Calculated properties

| Crystal | Symmetry | Case | Functional | Remark | Result | experimental value |
|---|---|---|---|---|---|---|
| monoclinic HfO2 | - | at 2 GPa | AM05 | - | volume per atom 11.3 Å³ per atom | HfO2 (P21/c) at ambient pressure: volume 11.53 Å³/atom (diffraction) |
| BiAlO3 | No. 8 | on the lattice of BiGaO3 | HSE06 | - | theoretical smallest direct gap 4.172 eV | - |
| Sr4Au4In3Ag | No. 1 | - | LDA | doubtful: it includes the strain energy of another functional's geometry | ΔH_mix relative to SrAuAg (C2/m) and SrAuIn (C2/m) 8.430 meV atom⁻¹ | - |
| Pt7Ni | No. 225 | +2% biaxial strain in the (001) plane | optB88-vdW | - | density of states within about 0.2 eV of the Fermi energy 1.750 states/eV per atom; electron spin polarization in an energy window around E_F -23.91 %; maximum local spin moment 0.860 μ_B | - |
| Hf2TiSe4Te2 | No. 156 | - | rVV10 | - | volume per atom 26.6 Å³ per atom | - |
| Co3Ni5 | No. 10 | - | PET-OMat-S (machine-learned potential) | - | volume per atom 10.8 Å³ per atom | - |
| rutile TiO2 | P42/mnm | at 2.5 GPa | GGA-PBEsol | without LO-TO splitting | highest optical phonon frequency at Γ 808 cm^-1 | TiO2 (rutile, P42/mnm) at ambient pressure: highest zone-centre phonon 826 cm⁻¹ (B2g, highest Raman-active mode) |
| HfSn2Se6 | No. 12 | - | rVV10 | without LO-TO splitting | highest optical phonon frequency at Γ 216 cm^-1 | - |
| IrPd3Zn4 | No. 123 | - | MACE-MPA-0 (machine-learned potential) | - | lowest q = 0 optical phonon frequency ν_opt (minus sign if imaginary) 64.18 cm^-1 | - |
| Rh2Ge | P-62m | - | GGA-PBEsol | without LO-TO splitting | highest optical phonon frequency at Γ 295 cm^-1 | - |
| B2 PdCu | Pm-3m | - | GGA-PBEsol | - | density of states within about 0.2 eV of the Fermi energy 1.003 states/eV per atom; mean magnitude of the group velocity on the Fermi surface 3.057 10⁵ m/s; Hill-averaged shear modulus G_H 53.20 GPa; polycrystalline Young's modulus (Hill) 145.6 GPa; elastic stiffness constant C11 208.2 GPa; elastic stiffness constant C12 172.2 GPa | - |
| InGaBr6 | C2 | - | HSE06+D3(BJ) | - | bulk modulus B_0 19 GPa | - |
| Cd3Zn2Sn | No. 123 | - | r2SCAN+SOC | doubtful | density of states within about 0.2 eV of the Fermi energy 0.364 states/eV per atom | - |
| L12-ordered Fe3Pt | - | +2.4% biaxial strain in the (110) plane | r²SCAN | without LO-TO splitting | highest optical phonon frequency at Γ 281 cm^-1 | - |
| SnBi4Se7 | No. 164 | - | revTPSS | - | electron band mass 0.15 m₀ | - |
| Hg3Zn5S7Se | No. 156 | - | PET-MAD-S 1.6 (machine-learned potential) | - | formation energy from the elements -0.67 eV atom⁻¹ | - |
| wurtzite ZnTe | No. 186 | -0.75% biaxial strain in the (10-10) plane | r²SCAN | without LO-TO splitting | highest optical phonon frequency at Γ 181 cm^-1 | unstrained ZnTe (zinc blende, F-43m): highest zone-centre phonon 177 cm⁻¹ (single crystal, 300 K, off-resonance Raman) |
| ordered Hf0.75Ti0.25P | No. 156 | at 2.5 GPa | r²SCAN | - | density of states within about 0.2 eV of the Fermi energy 0.281 states/eV per atom | - |
| Mn2B | I4/mcm | +2% biaxial strain in the (100) plane | HSE06 | - | theoretical bandgap energy 0.00 eV | unstrained Mn2B (phase not stated): band gap 0 eV (a metal, no gap) |
| La2AuCu | Fm-3m | - | HSE06 | without LO-TO splitting | highest optical phonon frequency at Γ 104 cm^-1 | - |
| ordered In0.75Ga0.25P | No. 38 | - | PET-MAD-S 1.6+D3(BJ) (machine-learned potential) | - | lattice thermal conductivity (κ_xx + κ_yy + κ_zz)/3 at 300 K 39.91 W m⁻¹ K⁻¹; κ_l,avg (300 K, no isotope scattering) 40.44 W m⁻¹ K⁻¹ | - |
| W3SiGe5 | No. 5 | +1.8% shear strain between [001] and [010] | PET-MAD-S 1.6 (machine-learned potential) | - | energy difference ΔE with respect to the unstrained lattice 1.906 meV atom⁻¹; tangential stress 2.327 GPa | - |
| TaAu5 | No. 65 | - | GGA-PBEsol | without LO-TO splitting | highest optical phonon frequency at Γ 148 cm^-1 | - |
| Pd2Au | I4/mmm | - | LDA | - | volume per atom 14.9 Å³ per atom | - |
| ordered Cd0.5Zn0.5Se | No. 122 | - | SCAN+rVV10 | - | volume per atom 25.2 Å³ per atom | - |
| ordered ZnS0.25Se0.75 | No. 156 | at 3 GPa | PET-OMat-S (machine-learned potential) | - | lowest q = 0 optical phonon frequency ν_opt (minus sign if imaginary) 42.18 cm^-1 | - |
| GeSiO4 | Cmmm | +1.6% biaxial strain in the (010) plane | vdW-DF2 | - | volume per atom 9.5 Å³ per atom | - |
| C40 VSi2 | - | - | MACE-MPA-0 (machine-learned potential) | without LO-TO splitting | highest optical phonon frequency at Γ 401 cm^-1 | - |
| MoRh2Zn | Pmmm | - | GGA-PBEsol | - | density of states within about 0.2 eV of the Fermi energy 0.699 states/eV per atom; mean magnitude of the group velocity on the Fermi surface 4.544 10⁵ m/s; Hill-averaged shear modulus G_H 104.4 GPa; polycrystalline Young's modulus (Hill) 273.9 GPa; intraband plasma frequency ω_p (isotropic average) 5.934 eV; product of resistivity and electron mean free path, averaged over directions 7.617 10⁻¹⁶ Ω m² | - |
| GaAlNP | R3m | - | LDA | - | volume per atom 15.2 Å³ per atom | - |
| Hf4GaAlN2 | P-6m2 | on the lattice of Ti4GaAlN2 | r²SCAN | - | electron-phonon resistivity at 300 K 17.3 μΩ-cm | - |
| Pd4AuCu | P4/mmm | - | LDA (VWN) | - | theoretical bandgap energy 0.00 eV | - |